Relaxed structures from a DFT study of Pd on Zr's site in ZrSiO4 (I41/amd)

They can include metastable forms and reference structures, such as a clean host or a free molecule. Learned potentials proposed many of the starting structures, and made any amorphous part.

A periodic cell (O64PdSi16Zr15, charge -2, net moment 2 μB), relaxed in HSE06:
96
Lattice="6.6226 -6.6226 5.988 6.6226 6.6226 5.988 -6.6226 -6.6226 5.988" pbc="T T T"
O -1.212 -1.669 2.694
O 1.231 -1.666 2.695
Si 0.009 -1.668 3.762
Zr 3.326 1.649 3.756
O 3.321 -2.883 4.166
O 3.327 -0.455 4.168
O 0.01 -2.893 4.822
O 0.007 -0.444 4.823
Zr 0.008 -4.986 5.252
Si 3.302 -1.67 5.257
O -4.511 -4.981 5.669
O -2.085 -4.977 5.68
O 2.104 -4.976 5.679
O 4.529 -4.98 5.669
O 2.103 1.636 5.679
O 4.528 1.648 5.668
O 2.054 -1.667 6.292
O 4.461 -1.677 6.367
Pd 6.632 -1.699 6.429
Zr 6.632 4.952 6.75
Si -3.304 -4.978 6.751
Si 3.322 -4.978 6.751
Zr 0.009 -1.668 6.762
Si 3.322 1.639 6.751
O 6.632 -3.844 7.129
O 6.629 0.507 7.128
O 0.009 -6.191 7.18
O 6.63 -6.246 7.203
O 0.01 -3.768 7.161
O 6.634 2.912 7.207
O -3.308 -6.201 7.819
O 3.326 -6.2 7.818
O -3.296 -3.776 7.836
O 3.312 -3.777 7.837
O 3.316 0.437 7.835
O 3.322 2.861 7.819
Zr -3.306 -8.292 8.24
Zr 3.324 -8.292 8.242
Si 6.632 -4.991 8.241
Zr 3.386 -1.669 8.243
Si 6.632 1.652 8.241
Si 0.009 -4.971 8.252
O -1.215 -8.291 8.607
O 1.234 -8.29 8.607
O -1.21 -1.67 8.667
O 1.228 -1.669 8.666
O 5.304 -1.669 8.866
O 7.958 -1.666 8.866
O 5.417 -4.983 9.33
O 7.846 -4.985 9.331
O -1.218 -4.949 9.308
O 1.237 -4.949 9.308
O 5.417 1.648 9.331
O 7.846 1.645 9.332
Si 0.009 -8.287 9.676
Zr 3.314 -4.974 9.745
Si 0.009 -1.671 9.74
Si 6.631 -1.668 9.746
Zr 3.317 1.635 9.744
Zr 9.947 1.635 9.742
O 3.319 -9.506 10.155
O 3.317 -7.078 10.156
O 3.267 -2.904 10.191
O 9.994 -2.903 10.19
O 3.267 -0.434 10.191
O 9.998 -0.434 10.192
O 0.009 -9.589 10.627
O 0.008 -6.991 10.63
O 0.01 -2.885 10.825
O 0.008 -0.454 10.824
O 6.633 -2.889 10.854
O 6.631 -0.448 10.855
Si 3.339 -8.293 11.245
Zr 6.632 -4.974 11.241
Si 3.303 -1.669 11.235
Si 9.96 -1.669 11.235
Zr 0.009 -11.588 11.263
Zr 0.009 -5.003 11.269
O 2.113 -4.979 11.657
O 4.538 -4.984 11.668
O 4.586 -8.291 12.281
O 2.102 -1.668 12.332
O 4.525 -1.669 12.299
O 8.738 -1.668 12.3
O 11.161 -1.671 12.332
O 2.179 -8.296 12.354
Si 3.319 -4.983 12.739
Zr 6.632 -1.669 12.708
O 6.631 -6.192 13.15
O 6.633 -3.768 13.169
O 3.327 -6.185 13.824
O 3.316 -3.76 13.806
Zr 3.254 -8.292 14.229
Si 6.632 -4.989 14.24
O 5.405 -5.01 15.297
O 7.858 -5.012 15.297

A periodic cell (O64PdSi16Zr15, charge -3, net moment 1 μB), relaxed in HSE06:
96
Lattice="6.6226 -6.6226 5.988 6.6226 6.6226 5.988 -6.6226 -6.6226 5.988" pbc="T T T"
O -1.23 -1.653 2.682
O 1.23 -1.653 2.682
Si 0 -1.653 3.736
Zr 3.321 1.668 3.736
O 3.315 -2.867 4.15
O 3.315 -0.438 4.149
O 0 -2.882 4.79
O 0 -0.423 4.79
Zr 0 -4.97 5.234
Si 3.283 -1.653 5.244
O -4.515 -4.967 5.643
O 4.515 -4.967 5.643
O 4.516 1.661 5.643
O -2.093 -4.959 5.663
O 2.094 -4.959 5.662
O 2.093 1.653 5.662
O 2.011 -1.653 6.251
O 4.402 -1.653 6.378
Si -3.315 -4.96 6.73
Si 3.315 -4.96 6.73
Zr 0 -1.652 6.737
Pd 6.623 -1.652 6.723
Si 3.316 1.655 6.73
Zr 6.623 4.97 6.722
O 6.623 -3.876 7.081
O 0.001 -3.751 7.128
O 6.623 0.57 7.082
O 6.623 -6.266 7.21
O 0 -6.17 7.169
O 6.623 2.961 7.21
O -3.317 -6.182 7.798
O 3.317 -6.182 7.798
O -3.31 -3.76 7.816
O 3.31 -3.76 7.816
O 3.31 0.455 7.816
O 3.317 2.877 7.797
Zr -3.305 -8.276 8.224
Zr 3.305 -8.276 8.225
Si 6.623 -4.994 8.216
Si 0 -4.945 8.232
Zr 3.372 -1.652 8.219
Si 6.623 1.688 8.217
O -1.225 -8.276 8.586
O 1.225 -8.275 8.586
O -1.217 -1.653 8.645
O 1.218 -1.653 8.644
O 5.254 -1.653 8.946
O 7.993 -1.653 8.947
O 5.408 -4.961 9.31
O 7.837 -4.961 9.31
O -1.241 -4.891 9.266
O 1.241 -4.891 9.266
O 5.408 1.656 9.31
O 7.838 1.656 9.31
Si 0 -8.275 9.69
Zr 3.302 -4.954 9.726
Si 0 -1.653 9.724
Zr 3.302 1.649 9.723
Zr 9.944 1.649 9.722
Si 6.623 -1.653 9.756
O 3.308 -9.49 10.138
O 3.308 -7.06 10.138
O 3.241 -2.893 10.181
O 10.006 -2.893 10.182
O 3.241 -0.412 10.182
O 10.006 -0.412 10.182
O 0 -9.646 10.498
O 0 -6.904 10.497
O 0 -2.871 10.803
O 0 -0.435 10.804
O 6.623 -2.877 10.861
O 6.623 -0.428 10.861
Zr 0 -11.527 11.228
Si 3.34 -8.275 11.231
Zr 0.001 -5.023 11.231
Zr 6.623 -4.958 11.225
Si 3.293 -1.653 11.216
Si 9.953 -1.653 11.216
O 2.108 -4.962 11.632
O 4.53 -4.97 11.651
O 4.612 -8.275 12.239
O 2.099 -1.652 12.318
O 4.518 -1.652 12.278
O 8.728 -1.652 12.279
O 11.147 -1.652 12.319
O 2.221 -8.275 12.365
Si 3.308 -4.968 12.718
Zr 6.623 -1.653 12.718
O 6.623 -6.177 13.117
O 6.623 -3.758 13.157
O 3.313 -6.168 13.804
O 3.306 -3.745 13.785
Zr 3.252 -8.275 14.206
Si 6.623 -4.983 14.22
O 5.382 -5.036 15.254
O 7.864 -5.036 15.254

A periodic cell (O64PdSi16Zr15, charge -4), relaxed in HSE06 with forces of up to 0.14 eV/Å left:
96
Lattice="6.6226 -6.6226 5.988 6.6226 6.6226 5.988 -6.6226 -6.6226 5.988" pbc="T T T"
O -1.225 -1.681 2.687
O 1.235 -1.674 2.685
Si 0.008 -1.664 3.741
Zr 3.328 1.672 3.733
O 3.314 -2.861 4.141
O 3.292 -0.431 4.149
O 0.018 -2.89 4.799
O 0.025 -0.431 4.795
Zr -0.006 -4.962 5.245
Si 3.29 -1.65 5.241
O -4.503 -5.069 5.644
O 4.477 -5.009 5.604
O -2.093 -4.955 5.665
O 2.075 -4.951 5.672
O 2.082 1.66 5.667
O 4.504 1.669 5.653
O 2.012 -1.667 6.246
O 4.419 -1.636 6.352
Si -3.311 -4.968 6.736
Si 3.31 -4.963 6.722
Si 3.304 1.663 6.735
Zr 6.626 4.945 6.702
Zr 0.02 -1.658 6.77
O 6.604 0.548 7.121
O 6.679 -6.317 7.247
O 0.009 -6.166 7.176
O 6.186 -3.98 7.17
O 0.001 -3.756 7.158
O 6.633 2.956 7.226
O -3.324 -6.185 7.808
O 3.321 -6.188 7.777
O -3.21 -3.775 7.828
O 3.303 -3.771 7.817
O 3.295 0.463 7.818
O 3.307 2.884 7.804
Zr -3.317 -8.273 8.221
Zr 3.304 -8.273 8.216
Zr 3.441 -1.652 8.167
Si 6.617 1.677 8.231
Si 6.564 -5.073 8.266
Si 0.001 -4.955 8.254
O 1.211 -8.28 8.614
O -1.237 -8.193 8.567
O -1.218 -1.657 8.645
O 1.228 -1.655 8.655
O 5.302 -1.66 8.874
O 7.993 -1.459 9.018
O -1.232 -4.946 9.296
O 1.247 -4.938 9.279
O 7.821 -4.931 9.296
O 5.397 1.675 9.321
O 7.829 1.654 9.33
O 5.394 -5.068 9.395
Si -0.039 -8.265 9.696
Zr 3.292 -4.946 9.732
Si 0 -1.656 9.729
Zr 3.296 1.638 9.739
Zr 9.947 1.643 9.727
Si 6.609 -1.618 9.765
O 3.413 -7.049 10.062
O 3.277 -9.477 10.164
O 3.282 -2.903 10.181
O 9.955 -2.903 10.187
O 3.288 -0.424 10.163
O 10.026 -0.418 10.19
O -0.207 -9.65 10.439
O 0.005 -6.958 10.586
O -0.003 -2.885 10.803
O 6.623 -2.868 10.845
O 0.002 -0.439 10.814
O 6.542 -0.417 10.892
Si 3.418 -8.218 11.191
Zr 6.615 -4.959 11.245
Si 3.299 -1.657 11.206
Si 9.94 -1.656 11.214
Zr -0.022 -11.468 11.262
Zr -0.003 -5.096 11.296
O 2.115 -4.958 11.643
O 4.533 -4.98 11.683
O 4.661 -8.335 12.212
O 2.326 -7.836 12.287
O 2.099 -1.657 12.301
O 4.511 -1.662 12.282
O 11.136 -1.675 12.32
O 8.714 -1.637 12.283
Pd 0.934 -9.209 12.718
Si 3.307 -4.965 12.737
Zr 6.606 -1.641 12.722
O 6.645 -6.169 13.127
O 6.602 -3.747 13.167
O 3.298 -3.729 13.787
O 3.352 -6.133 13.855
Zr 3.189 -8.254 14.184
Si 6.622 -4.974 14.234
O 5.385 -5.064 15.258
O 7.87 -4.985 15.261

A periodic cell (O64PdSi16Zr15, charge -2), relaxed in HSE06 with forces of up to 0.11 eV/Å left:
96
Lattice="6.6226 -6.6226 5.988 6.6226 6.6226 5.988 -6.6226 -6.6226 5.988" pbc="T T T"
O -1.219 -1.669 2.704
O 1.237 -1.669 2.704
Si 0.009 -1.669 3.76
Zr 3.329 1.65 3.754
O 3.382 -2.883 4.188
O 3.382 -0.455 4.189
O 0.009 -2.887 4.829
O 0.009 -0.45 4.829
Zr 0.009 -4.992 5.249
Si 3.4 -1.669 5.281
O -4.512 -4.99 5.664
O -2.088 -4.974 5.676
O 2.106 -4.975 5.676
O 4.53 -4.989 5.664
O 2.106 1.635 5.676
O 4.53 1.651 5.664
O 2.143 -1.669 6.311
O 4.583 -1.671 6.41
Pd 6.632 -1.667 6.588
Si -3.309 -4.978 6.749
Si 3.326 -4.978 6.75
Zr 0.009 -1.67 6.747
Si 3.327 1.64 6.749
Zr 6.632 4.953 6.749
O 0.009 -3.757 7.144
O 6.631 -3.815 7.082
O 6.631 0.479 7.083
O 0.009 -6.179 7.18
O 6.631 -6.229 7.202
O 6.632 2.892 7.202
O -3.307 -6.198 7.824
O 3.325 -6.198 7.824
O -3.314 -3.771 7.83
O 3.332 -3.771 7.83
O 3.332 0.432 7.83
O 3.324 2.859 7.824
Zr -3.29 -8.292 8.247
Zr 3.308 -8.292 8.247
Si 0.009 -4.955 8.243
Si 6.632 -4.96 8.219
Si 6.632 1.623 8.22
Zr 3.382 -1.669 8.271
O -1.213 -8.292 8.585
O 1.231 -8.292 8.585
O -1.204 -1.67 8.649
O 1.222 -1.669 8.649
O 5.29 -1.67 8.924
O 7.973 -1.669 8.924
O 5.419 -4.959 9.318
O 7.844 -4.959 9.318
O -1.226 -4.907 9.288
O 1.244 -4.907 9.288
O 5.419 1.622 9.319
O 7.844 1.622 9.319
Si 0.009 -8.292 9.676
Zr 3.312 -4.973 9.743
Si 0.009 -1.67 9.735
Zr 3.313 1.633 9.743
Zr 9.952 1.634 9.742
Si 6.632 -1.669 9.776
O 3.259 -9.506 10.176
O 3.259 -7.078 10.176
O 3.249 -2.902 10.193
O 10.014 -2.902 10.193
O 3.25 -0.437 10.193
O 10.014 -0.437 10.193
O 0.009 -9.64 10.531
O 0.009 -6.945 10.533
O 0.009 -2.881 10.822
O 0.009 -0.458 10.822
O 6.632 -2.891 10.877
O 6.631 -0.447 10.877
Zr 0.009 -11.57 11.226
Zr 0.009 -5.014 11.228
Zr 6.632 -4.968 11.237
Si 3.294 -1.669 11.242
Si 9.97 -1.669 11.242
Si 3.241 -8.292 11.269
O 2.111 -4.972 11.652
O 4.535 -4.987 11.665
O 4.498 -8.292 12.299
O 2.099 -1.669 12.342
O 4.52 -1.669 12.298
O 8.743 -1.669 12.298
O 11.165 -1.669 12.342
O 2.058 -8.293 12.397
Si 3.314 -4.983 12.738
Zr 6.632 -1.669 12.723
O 6.632 -6.204 13.132
O 6.632 -3.782 13.168
O 3.308 -6.191 13.818
O 3.316 -3.763 13.812
Si 6.632 -5.006 14.231
Zr 3.258 -8.292 14.258
O 5.397 -5.055 15.275
O 7.867 -5.055 15.275

A periodic cell (O64PdSi16Zr15, charge -2), relaxed in HSE06 with forces of up to 0.18 eV/Å left:
96
Lattice="6.6226 -6.6226 5.988 6.6226 6.6226 5.988 -6.6226 -6.6226 5.988" pbc="T T T"
O -1.218 -1.669 2.701
O 1.236 -1.669 2.701
Si 0.009 -1.67 3.757
Zr 3.328 1.65 3.753
O 3.359 -2.883 4.184
O 3.359 -0.455 4.182
O 0.009 -2.888 4.827
O 0.009 -0.45 4.826
Zr 0.008 -4.991 5.249
Si 3.364 -1.668 5.275
O -4.51 -4.991 5.663
O -2.087 -4.974 5.676
O 2.105 -4.975 5.676
O 4.527 -4.991 5.663
O 2.105 1.635 5.676
O 4.529 1.652 5.663
O 2.11 -1.669 6.308
O 4.526 -1.666 6.407
Si -3.307 -4.979 6.748
Si 3.325 -4.979 6.748
Pd 6.632 -1.656 6.659
Si 3.326 1.641 6.748
Zr 6.632 4.953 6.744
Zr 0.009 -1.67 6.751
O 0.009 -3.762 7.147
O 6.631 -3.836 7.086
O 6.632 0.499 7.087
O 0.009 -6.183 7.178
O 6.631 -6.241 7.204
O 6.632 2.902 7.203
O -3.307 -6.199 7.822
O 3.325 -6.198 7.822
O -3.309 -3.773 7.829
O 3.327 -3.773 7.83
O 3.327 0.435 7.829
O 3.325 2.861 7.822
Zr -3.292 -8.292 8.245
Zr 3.309 -8.293 8.245
Si 0.009 -4.961 8.244
Si 6.632 -4.973 8.223
Si 6.632 1.637 8.224
Zr 3.372 -1.668 8.263
O -1.212 -8.292 8.594
O 1.23 -8.292 8.595
O -1.204 -1.67 8.652
O 1.222 -1.67 8.652
O 5.306 -1.671 8.895
O 7.958 -1.67 8.895
O 5.419 -4.967 9.319
O 7.844 -4.967 9.319
O -1.224 -4.92 9.291
O 1.242 -4.92 9.291
O 5.419 1.629 9.319
O 7.844 1.629 9.32
Si 0.009 -8.295 9.685
Zr 3.312 -4.972 9.743
Si 0.009 -1.669 9.736
Zr 3.313 1.634 9.741
Zr 9.951 1.634 9.739
Si 6.632 -1.67 9.774
O 3.282 -9.505 10.171
O 3.282 -7.078 10.17
O 3.257 -2.902 10.188
O 10.007 -2.901 10.188
O 3.258 -0.437 10.188
O 10.006 -0.438 10.188
O 0.009 -9.622 10.57
O 0.009 -6.97 10.576
O 0.009 -2.885 10.818
O 0.009 -0.455 10.819
O 6.631 -2.892 10.872
O 6.631 -0.447 10.871
Zr 0.009 -11.566 11.228
Zr 0.01 -5.016 11.228
Zr 6.632 -4.97 11.238
Si 3.298 -1.669 11.236
Si 9.965 -1.669 11.237
Si 3.276 -8.291 11.263
O 2.112 -4.971 11.652
O 4.536 -4.987 11.665
O 4.531 -8.292 12.296
O 2.101 -1.669 12.336
O 4.522 -1.669 12.296
O 8.741 -1.669 12.296
O 11.162 -1.669 12.336
O 2.114 -8.288 12.395
Si 3.315 -4.982 12.736
Zr 6.632 -1.67 12.724
O 6.632 -6.201 13.135
O 6.632 -3.78 13.168
O 3.313 -6.189 13.817
O 3.316 -3.762 13.809
Zr 3.269 -8.292 14.249
Si 6.632 -5.001 14.233
O 5.397 -5.045 15.278
O 7.866 -5.045 15.278

A periodic cell (O64PdSi16Zr15, charge +2), relaxed in DD-RSH-CAM with forces of up to 0.12 eV/Å left:
96
Lattice="6.6226 -6.6226 5.988 6.6226 6.6226 5.988 -6.6226 -6.6226 5.988" pbc="T T T"
O -1.2 -1.666 2.671
O 1.215 -1.649 2.682
Si -0.002 -1.659 3.748
Zr 3.311 1.633 3.756
O 3.391 -2.851 4.163
O 3.378 -0.451 4.18
O -0.013 -0.471 4.846
O -0.009 -2.845 4.856
Si 3.447 -1.658 5.248
Zr -0.004 -4.954 5.255
O 4.521 -4.956 5.643
O -4.529 -4.929 5.674
O -2.111 -4.928 5.678
O 2.103 -4.916 5.655
O 2.124 1.631 5.667
O 4.55 1.632 5.658
O 2.202 -1.665 6.317
O 4.63 -1.631 6.369
Si 3.32 -4.94 6.724
Zr 0.171 -1.667 6.704
Si 3.34 1.636 6.739
Si -3.322 -4.936 6.756
Zr 6.653 5.002 6.769
O 0.033 -6.16 7.151
O 6.624 -6.088 7.167
O -0.009 -3.736 7.175
O 6.6 -3.629 7.195
Pd 6.503 -1.636 7.208
O 6.54 0.361 7.177
O 6.629 2.802 7.151
O -3.315 -6.162 7.825
O 3.324 -6.153 7.785
O 3.337 -3.73 7.811
O 3.341 0.425 7.818
O 3.349 2.849 7.808
O -3.336 -3.745 7.866
Zr -3.293 -8.268 8.24
Zr 3.33 -8.276 8.171
Si 0.017 -4.965 8.237
Si 6.623 -4.888 8.254
Zr 3.292 -1.643 8.264
Si 6.6 1.609 8.254
O 1.227 -8.394 8.537
O -1.14 -1.658 8.615
O 7.842 -1.645 8.621
O -1.179 -8.175 8.659
O 1.249 -1.661 8.652
O 5.454 -1.684 8.765
O -1.168 -5.02 9.345
O 1.222 -4.92 9.313
O 5.421 -4.923 9.336
O 7.83 -4.936 9.332
O 5.403 1.646 9.338
O 7.815 1.632 9.319
Si 0.053 -8.49 9.622
Zr 3.324 -4.937 9.712
Si 0.044 -1.653 9.734
Zr 3.288 1.658 9.738
Zr 9.94 1.673 9.73
Si 6.713 -1.662 9.83
O 3.228 -7.033 10.043
O 3.12 -9.463 10.107
O 9.989 -2.862 10.186
O 3.333 -2.846 10.16
O 9.963 -0.454 10.179
O 3.337 -0.447 10.161
O -0.085 -9.714 10.561
O 0.485 -7.242 10.721
O 0.022 -2.864 10.807
O 6.701 -2.874 10.848
O 0.026 -0.472 10.825
O 6.684 -0.439 10.833
Si 2.984 -8.208 11.078
Zr -0.015 -11.606 11.195
Zr 0.021 -4.879 11.223
Si 3.33 -1.646 11.248
Zr 6.623 -4.988 11.25
Si 9.981 -1.654 11.259
O 1.315 -7.899 11.659
O 2.091 -4.985 11.662
O 4.508 -5.006 11.657
O 2.115 -1.651 12.319
O 4.544 -1.653 12.315
O 8.759 -1.65 12.296
O 11.192 -1.653 12.318
O 3.881 -8.27 12.363
Si 3.304 -4.986 12.742
Zr 6.643 -1.655 12.737
O 6.641 -6.232 13.116
O 6.59 -3.803 13.156
O 3.247 -6.187 13.835
O 3.323 -3.759 13.807
Si 6.616 -5.033 14.213
Zr 3.455 -8.27 14.364
O 5.392 -5.119 15.257
O 7.84 -5.074 15.266

A periodic cell (O64PdSi16Zr15, charge +1, net moment 1 μB), relaxed in DD-RSH-CAM:
96
Lattice="6.6226 -6.6226 5.988 6.6226 6.6226 5.988 -6.6226 -6.6226 5.988" pbc="T T T"
O -1.202 -1.651 2.657
O 1.203 -1.651 2.657
Si 0 -1.66 3.738
Zr 3.311 1.647 3.75
O 3.352 -2.864 4.167
O 3.361 -0.455 4.169
O 0 -2.867 4.814
O 0 -0.46 4.821
Zr 0 -4.951 5.256
Si 3.396 -1.661 5.254
O -4.524 -4.966 5.663
O -2.103 -4.967 5.666
O 2.103 -4.967 5.666
O 4.524 -4.967 5.663
O 2.113 1.646 5.666
O 4.536 1.659 5.668
O 2.146 -1.662 6.311
O 4.584 -1.65 6.364
Si -3.316 -4.969 6.74
Si 3.316 -4.969 6.74
Zr 0 -1.663 6.711
Si 3.322 1.651 6.743
Zr 6.623 5.012 6.749
O 0.001 -6.169 7.174
O 6.623 -6.088 7.162
O 0 -3.748 7.161
O 6.622 -3.647 7.223
Pd 6.622 -1.672 7.233
O 6.622 0.332 7.167
O 6.623 2.787 7.158
O -3.318 -6.177 7.82
O 3.318 -6.177 7.82
O -3.309 -3.761 7.819
O 3.31 -3.761 7.819
O 3.317 0.441 7.815
O 3.324 2.861 7.819
Zr -3.318 -8.282 8.232
Zr 3.318 -8.282 8.232
Si 0.001 -4.956 8.238
Zr 3.249 -1.656 8.21
Si 6.623 1.58 8.246
Si 6.623 -4.909 8.269
O -1.21 -8.307 8.606
O 1.21 -8.309 8.607
O -1.199 -1.648 8.646
O 1.198 -1.648 8.646
O 5.432 -1.66 8.719
O 7.813 -1.66 8.718
O -1.2 -4.954 9.325
O 1.202 -4.95 9.324
O 5.415 -4.942 9.338
O 7.831 -4.942 9.338
O 5.416 1.609 9.319
O 7.829 1.609 9.319
Si 0 -8.417 9.652
Zr 3.312 -4.976 9.738
Si 0 -1.627 9.733
Zr 3.305 1.653 9.736
Zr 9.94 1.653 9.736
Si 6.623 -1.661 9.854
O 3.31 -2.864 10.142
O 9.935 -2.864 10.142
O 3.319 -0.458 10.138
O 9.927 -0.458 10.138
O 3.272 -9.486 10.155
O 3.262 -7.078 10.157
O -0.005 -7.004 10.56
O 0 -9.571 10.692
O 0 -2.837 10.817
O 0 -0.436 10.822
O 6.623 -2.881 10.856
O 6.623 -0.443 10.856
Zr 0 -11.551 11.211
Si 3.227 -8.283 11.242
Zr 0 -4.867 11.231
Si 3.303 -1.658 11.224
Si 9.943 -1.659 11.224
Zr 6.623 -4.999 11.255
O 2.087 -4.964 11.656
O 4.51 -4.976 11.655
O 4.476 -8.285 12.298
O 2.089 -1.656 12.299
O 4.514 -1.66 12.295
O 8.732 -1.66 12.295
O 11.156 -1.656 12.299
O 2.038 -8.271 12.35
Si 3.301 -4.971 12.731
Zr 6.623 -1.661 12.751
O 6.623 -6.202 13.134
O 6.623 -3.783 13.157
O 3.305 -6.182 13.803
O 3.298 -3.762 13.807
Zr 3.374 -8.279 14.198
Si 6.623 -4.999 14.222
O 5.41 -5.018 15.288
O 7.836 -5.018 15.288

A periodic cell (O64PdSi16Zr15), relaxed in DD-RSH-CAM with forces of up to 0.15 eV/Å left:
96
Lattice="6.6226 -6.6226 5.988 6.6226 6.6226 5.988 -6.6226 -6.6226 5.988" pbc="T T T"
O -1.208 -1.66 2.652
O 1.207 -1.66 2.652
Si 0 -1.659 3.724
Zr 3.319 1.65 3.747
O 3.349 -2.865 4.169
O 3.349 -0.454 4.169
O 0 -2.862 4.809
O 0 -0.457 4.809
Zr 0.001 -4.951 5.259
Si 3.39 -1.659 5.255
O -4.52 -4.968 5.655
O -2.104 -4.966 5.67
O 2.105 -4.966 5.67
O 4.521 -4.967 5.655
O 2.105 1.647 5.67
O 4.52 1.648 5.656
O 2.136 -1.659 6.306
O 4.56 -1.659 6.376
Si -3.319 -4.968 6.739
Si 3.32 -4.968 6.739
Zr 0 -1.658 6.707
Si 3.319 1.649 6.739
Zr 6.623 4.964 6.72
O 0 -3.741 7.141
O 0 -6.156 7.172
O 6.623 -6.092 7.158
O 6.624 -3.649 7.21
Pd 6.625 -1.66 7.229
O 6.624 0.33 7.209
O 6.623 2.774 7.158
O -3.32 -6.176 7.818
O 3.32 -6.176 7.818
O -3.318 -3.759 7.813
O 3.318 -3.759 7.813
O 3.318 0.44 7.814
O 3.32 2.857 7.818
Zr -3.3 -8.283 8.236
Zr 3.3 -8.282 8.237
Si 0 -4.94 8.235
Zr 3.25 -1.66 8.208
Si 6.623 -4.914 8.257
Si 6.623 1.595 8.257
O -1.206 -8.282 8.628
O 1.206 -8.282 8.628
O -1.198 -1.66 8.643
O 1.199 -1.66 8.643
O 5.431 -1.66 8.723
O 7.816 -1.66 8.724
O -1.221 -4.904 9.288
O 1.221 -4.904 9.289
O 5.416 -4.939 9.332
O 7.831 -4.939 9.332
O 5.415 1.62 9.332
O 7.83 1.62 9.332
Si 0 -8.282 9.741
Zr 3.305 -4.972 9.734
Si 0 -1.66 9.743
Zr 3.303 1.654 9.735
Zr 9.942 1.654 9.736
Si 6.622 -1.66 9.859
O 3.325 -2.861 10.143
O 9.921 -2.861 10.143
O 3.325 -0.458 10.143
O 9.921 -0.458 10.143
O 3.273 -9.488 10.158
O 3.272 -7.076 10.158
O 0 -9.595 10.631
O 0 -6.968 10.629
O 0 -2.864 10.819
O 0 -0.455 10.818
O 6.622 -2.879 10.861
O 6.622 -0.44 10.861
Zr 0 -11.524 11.194
Si 3.231 -8.282 11.243
Zr 0 -5.039 11.193
Zr 6.622 -4.992 11.247
Si 3.311 -1.659 11.229
Si 9.935 -1.659 11.229
O 2.103 -4.974 11.643
O 4.518 -4.976 11.658
O 4.485 -8.282 12.295
O 2.1 -1.659 12.299
O 4.521 -1.659 12.303
O 8.725 -1.659 12.303
O 11.145 -1.659 12.299
O 2.061 -8.282 12.365
Si 3.303 -4.973 12.727
Zr 6.623 -1.66 12.799
O 6.623 -6.2 13.129
O 6.623 -3.786 13.159
O 3.304 -6.182 13.802
O 3.302 -3.766 13.806
Zr 3.374 -8.282 14.198
Si 6.623 -5 14.223
O 5.402 -5.036 15.277
O 7.843 -5.036 15.277

A periodic cell (O64PdSi16Zr15, charge -1, net moment 1 μB), relaxed in DD-RSH-CAM with forces of up to 0.12 eV/Å left:
96
Lattice="6.6226 -6.6226 5.988 6.6226 6.6226 5.988 -6.6226 -6.6226 5.988" pbc="T T T"
O -1.197 -1.658 2.642
O 1.213 -1.658 2.643
Si 0.008 -1.658 3.72
Zr 3.321 1.659 3.736
O 3.326 -2.863 4.153
O 3.326 -0.451 4.153
O 0.01 -2.871 4.788
O 0.01 -0.444 4.788
Zr 0.005 -4.964 5.245
Si 3.34 -1.658 5.243
O -4.514 -4.953 5.649
O 4.52 -4.958 5.647
O 4.519 1.642 5.647
O -2.098 -4.967 5.659
O 2.106 -4.964 5.658
O 2.106 1.649 5.658
O 2.091 -1.657 6.287
O 4.489 -1.657 6.365
Si -3.312 -4.965 6.729
Si 3.319 -4.964 6.728
Zr 0.01 -1.657 6.72
Si 3.319 1.648 6.729
Zr 6.627 4.966 6.717
O 0.006 -3.749 7.134
Pd 6.596 -1.658 7.123
O 0.004 -6.16 7.169
O 6.627 -6.099 7.155
O 6.612 -3.664 7.158
O 6.611 0.349 7.157
O 6.626 2.784 7.154
O -3.316 -6.175 7.804
O 3.323 -6.174 7.802
O -3.298 -3.765 7.81
O 3.31 -3.762 7.809
O 3.31 0.447 7.811
O 3.323 2.859 7.803
Zr -3.297 -8.28 8.226
Zr 3.311 -8.279 8.223
Si 0.005 -4.944 8.228
Si 6.623 -4.897 8.233
Zr 3.298 -1.659 8.211
Si 6.623 1.582 8.232
O -1.203 -8.281 8.614
O 1.218 -8.281 8.615
O -1.201 -1.658 8.644
O 1.206 -1.658 8.646
O 5.355 -1.657 8.824
O 7.86 -1.657 8.775
O -1.217 -4.911 9.282
O 1.225 -4.912 9.283
O 5.418 -4.921 9.314
O 7.834 -4.919 9.309
O 5.418 1.606 9.314
O 7.833 1.604 9.309
Si 0.007 -8.28 9.72
Zr 3.31 -4.964 9.723
Si 0.001 -1.658 9.735
Zr 3.308 1.65 9.726
Zr 9.944 1.648 9.725
Si 6.624 -1.658 9.823
O 3.32 -9.486 10.137
O 3.319 -7.074 10.137
O 9.951 -0.445 10.15
O 3.286 -2.871 10.156
O 9.95 -2.87 10.15
O 3.286 -0.444 10.156
O 0.005 -9.592 10.611
O 0.005 -6.968 10.61
O 0.004 -2.863 10.816
O 0.004 -0.452 10.815
O 6.635 -2.872 10.871
O 6.635 -0.443 10.871
Zr 0.003 -11.517 11.198
Si 3.313 -8.28 11.229
Zr 0.002 -5.042 11.195
Zr 6.626 -4.975 11.232
Si 3.303 -1.657 11.222
Si 9.947 -1.657 11.217
O 2.109 -4.985 11.637
O 4.523 -4.971 11.647
O 4.566 -8.28 12.269
O 2.101 -1.657 12.304
O 4.516 -1.657 12.292
O 8.74 -1.658 12.294
O 11.153 -1.658 12.297
O 2.174 -8.28 12.352
Si 3.311 -4.973 12.717
Zr 6.629 -1.657 12.763
O 6.629 -6.188 13.122
O 6.627 -3.778 13.155
O 3.324 -6.173 13.798
O 3.306 -3.762 13.792
Zr 3.328 -8.28 14.184
Si 6.627 -4.993 14.215
O 5.407 -5.026 15.271
O 7.847 -5.025 15.271
